{"compound": "A15 Nb3Sb", "system": "under uniaxial strain of +1% in the [001] direction", "method": "r2SCAN", "DOS within ~0.2 eV of EF [states/eV per atom]": 0.496, "E(ε) − E(0) [meV/atom]": 1.510, "uniaxial stress σ (positive in tension) [GPa]": 2.804}
{"compound": "intermetallic CaAuBi", "space_group": "P6_3mc", "method": "PBEsol", "optical reflectivity at a wavelength of 589 nm [%]": 54.56, "real refractive index (589 nm)": 4.547, "k (589 nm)": 3.042, "real refractive index (193 nm)": 1.089, "k (193 nm)": 2.098}
{"compound": "sodium scandium bismuth oxide NaScBi2O6", "space_group": "R3", "method": "PBEsol", "shear modulus (VRH average) [GPa]": 46.63, "VRH Young's modulus [GPa]": 121.6, "elastic stiffness coefficient c11 [GPa]": 189.0, "elastic stiffness coefficient c12 [GPa]": 93.59, "elastic stiffness coefficient c13 [GPa]": 66.63}
{"compound": "MgVO3", "space_group": "Cmcm", "system": "+1.6% biaxial strain in the (100) plane", "method": "PBEsol+DMFT", "computed bandgap energy [eV]": 1.23}
{"compound": "Fe7Ni2", "space_group": "P-3m1", "method": "PET-OMat-S (machine-learned potential)", "shear modulus (VRH average) [GPa]": 65.23, "VRH Young's modulus [GPa]": 172.1, "elastic stiffness coefficient c11 [GPa]": 279.1, "elastic stiffness coefficient c12 [GPa]": 114.2, "elastic stiffness coefficient c13 [GPa]": 85.64, "elastic stiffness coefficient c33 [GPa]": 297.6}
{"compound": "Ta3W2", "space_group": "C2/m", "method": "PBEsol", "remark": "without LO-TO splitting", "highest Γ-point phonon frequency [cm⁻¹]": 201}
{"compound": "uranium iron boride UFe3B2", "space_group": "P6/mmm", "system": "+4.5% (0001) biaxial strain, out-of-plane dimension fixed", "method": "r2SCAN", "⟨dNN⟩ [Å]": 2.198, "minimum first-shell coordination distance d_min of B [Å]": 2.076, "maximum distance from B to its first-shell neighbors [Å]": 2.076}
{"compound": "intermetallic CoNi7", "space_group": "P-6m2", "method": "PBEsol", "frequency of the lowest Γ-point optical mode (negative values denote imaginary frequencies) [cm⁻¹]": 140.6}
{"compound": "C6H3F5O3Se", "space_group": "P-1", "system": "at 0.5 GPa", "method": "HSE06+D3(BJ)", "remark": "without LO-TO splitting", "highest Γ-point phonon frequency [cm⁻¹]": 3443}
{"compound": "calcium lanthanum bismuth oxide Ca2LaBiO6", "space_group": "C2/m", "method": "PBEsol", "reciprocal of the direction-averaged inverse hole effective mass [m_0]": 1.508, "shear modulus (VRH average) [GPa]": 48.01, "VRH Young's modulus [GPa]": 127.2, "Poisson's ratio (Voigt–Reuss–Hill average)": 0.325, "polycrystalline longitudinal elastic wave velocity vl [km s⁻¹]": 5.649}
{"compound": "cesium gold hafnium selenide Cs2Au2HfSe4", "space_group": "C222", "system": "using the Cs2Ag2HfSe4 cell parameters", "method": "SCAN", "computed bandgap energy [eV]": 1.18}
{"compound": "intermetallic ZrCo3Al2", "space_group": "P4/mmm", "method": "MACE-MPA-0 (machine-learned potential)", "K0 [GPa]": 164}
{"compound": "zirconium vanadium selenide ZrV3Se8", "space_group": "R-3m", "method": "r²SCAN+rVV10", "average volume per atom [Å^3/atom]": 22.4}
{"compound": "lutetium aluminum niobium oxide Lu2AlNbO7", "space_group": "Cm", "system": "(001) in-plane biaxial strain of -0.8%", "method": "vdW-DF-cx", "average volume per atom [Å^3/atom]": 14.0}
{"compound": "intermetallic LaPt", "space_group": "P6_3/mmc", "method": "HSE06", "DOS within ~0.2 eV of EF [states/eV per atom]": 0.470, "average electron speed at the Fermi level [10⁵ m/s]": 6.765, "shear modulus (VRH average) [GPa]": 22.21, "VRH Young's modulus [GPa]": 61.36, "elastic stiffness coefficient c11 [GPa]": 118.5, "elastic stiffness coefficient c12 [GPa]": 85.07}
{"compound": "calcium silver arsenide CaAgAs", "space_group": "P-62m", "method": "MS-PBEl", "energy per atom referenced to the P63mc structure [meV/atom]": -23.52}
{"compound": "potassium hafnium telluride KHfTe2", "space_group": "R3m", "method": "LDA", "E_form [eV/atom]": -0.92}
{"compound": "calcium indium telluride CaIn2Te4", "space_group": "I422", "method": "HSE06", "average volume per atom [Å^3/atom]": 34.2}
{"compound": "calcium cadmium oxide Ca3CdO4", "space_group": "Pmmm", "method": "DD-r²SCANH", "computed bandgap energy [eV]": 4.56}
{"compound": "Ga2NP", "space_group": "Pmma", "method": "HSE06+D3(BJ)", "remark": "doubtful: the cells may differ in a second way, such as a distortion that only some of them made, so their differences needn't come from the stated change", "computed minimum direct energy gap [eV]": 0.380}
{"compound": "CrAl3", "space_group": "I4/mmm", "method": "HSE06", "remark": "not the ground state", "E_form [eV/atom]": -0.12, "observed": "CrAl3 (phase not stated): formation enthalpy = -12 kcal/mol, or -0.13 eV/atom (298 K)"}
{"compound": "intermetallic MoRh2Al5", "space_group": "Cm", "method": "HSE06", "average volume per atom [Å^3/atom]": 14.4}
{"compound": "Mg2Hg2S3Te", "space_group": "R3m", "method": "r2SCAN", "K0 [GPa]": 52}
{"compound": "intermetallic Ni3AuIn2", "space_group": "P6/mmm", "method": "r²SCAN+rVV10", "DOS within ~0.2 eV of EF [states/eV per atom]": 0.734}
{"compound": "InGaSb2", "space_group": "P3m1", "method": "vdW-DF2", "frequency of the lowest Γ-point optical mode (negative values denote imaginary frequencies) [cm⁻¹]": 32.23}
{"compound": "intermetallic CuIn2Bi", "space_group": "R3m", "system": "pressure: 1.5 GPa", "method": "OFR2", "computed bandgap energy [eV]": 0.00}
{"compound": "scandium indium aluminum arsenide Sc2In2Al3As7", "space_group": "Cm", "method": "LDA", "remark": "doubtful: it includes the strain energy of another functional's geometry", "E_form [eV/atom]": -0.48}
{"compound": "LaBaO2Br", "space_group": "I4mm", "system": "using the LaPbO2Br cell parameters", "method": "TASK", "computed minimum direct energy gap [eV]": 5.357}
{"compound": "strontium tin lead oxide Sr8SnPbO12", "space_group": "R-3", "method": "DD-r²SCANH", "computed bandgap energy [eV]": 4.68}
{"compound": "NiTa2O6", "space_group": "P42/mnm", "method": "HSE06", "largest on-site spin moment [Bohr magnetons]": 1.734, "observed": "ordered moment = 1.6 μB (for Ni, 1.5 K, neutron powder diffraction)"}
{"compound": "Pd2TeSe3", "space_group": "Pc", "system": "(010) in-plane biaxial strain of +1.5%", "method": "rev-vdW-DF2", "DOS within ~0.4 eV of EF [states/eV per atom]": 0.576, "E(ε) − E(0) [meV/atom]": 2.410, "average in-plane stress (σxx + σyy)/2 (tensile > 0) [GPa]": 1.379}
{"compound": "SrRhO6Br", "space_group": "P312", "method": "HSE06", "remark": "doubtful: two programs disagree under PBEsol", "E_form [eV/atom]": -0.83}